Mg₂Fe₃In [R3̄m]
functional: r2SCAN meta-GGA
mean atomic volume: 16.6 Å³/atom

krypton [Fm3̄m], at a pressure of 6 GPa
functional: r2SCAN meta-GGA
calculated minimum direct band gap: 8.518 eV
expt.: Kr (solid, Fm-3m) at ambient pressure: band gap 11.6 eV (single crystal)

magnesium tetraboride [Pnma], (001) plane strained biaxially by +2.4%
functional: HSE06 hybrid DFT
mean atomic volume: 9.1 Å³/atom
expt.: unstrained MgB4 (Pnma): volume 9.04 Å³/atom (diffraction)

VGe2 [Pnma]
functional: optB88-vdW
remark: doubtful: it includes the strain energy of another functional's geometry
E_f: 0.02 eV/atom

PtPd₂Cu [P4/mmm]
functional: DFT-LDA
mean atomic volume: 13.6 Å³/atom

Co2Ni3 [I4/mmm]
functional: revTPSS
magnetization M: 1.07 μB per atom

ordered VAuAl₁.₅Ga₀.₅ [Fmmm], in the Ti₂Au₂Al₃Ga lattice
functional: DFT (PBEsol)
DOS near E_F (about ±0.2 eV): 0.598 states/eV per atom

CrCo7 [P4/mmm]
functional: r2SCAN meta-GGA
remark: doubtful
maximum local spin moment: 2.569 μ_B

Pd2NiGe4 [R-3m]
functional: HSE06 hybrid DFT
remark: doubtful: it includes the strain energy of another functional's geometry
E_f: -0.29 eV/atom

Li₂ZnBr₂I₂ [P1], uniaxially strained by +1% along [010]
functional: SG4
mean atomic volume: 30.7 Å³/atom

silyl chloride [Cmc2₁]
functional: PET-OMat-S+D3(BJ) (machine-learned potential)
E_f: -0.40 eV/atom

SrAg₂Ga₃ [P6/mmm]
functional: TPSS
DOS near E_F (about ±0.2 eV): 0.288 states/eV per atom

ordered Sc₀.₆₂₅Ga₀.₃₇₅N [Cmm2]
functional: mBEEF
hole effective mass m_h* harmonically averaged over directions: 0.489 m0

carbon dioxide [Pnma]
functional: rVV10
remark: doubtful: two programs disagree under rVV10
mean atomic volume: 13.7 Å³/atom
expt.: CO2 (Pa-3): volume 14.82 Å³/atom (150 K, diffraction)

In₂Al₄P₃Sb₃ [P4̄m2]
functional: DFT-LDA
remark: doubtful: it includes the strain energy of another functional's geometry
E_f: -0.22 eV/atom

RbPbBr3 [Pnma], on the lattice of CsPbBr3
functional: DFT (PBEsol)
electron band mass: 0.59 m0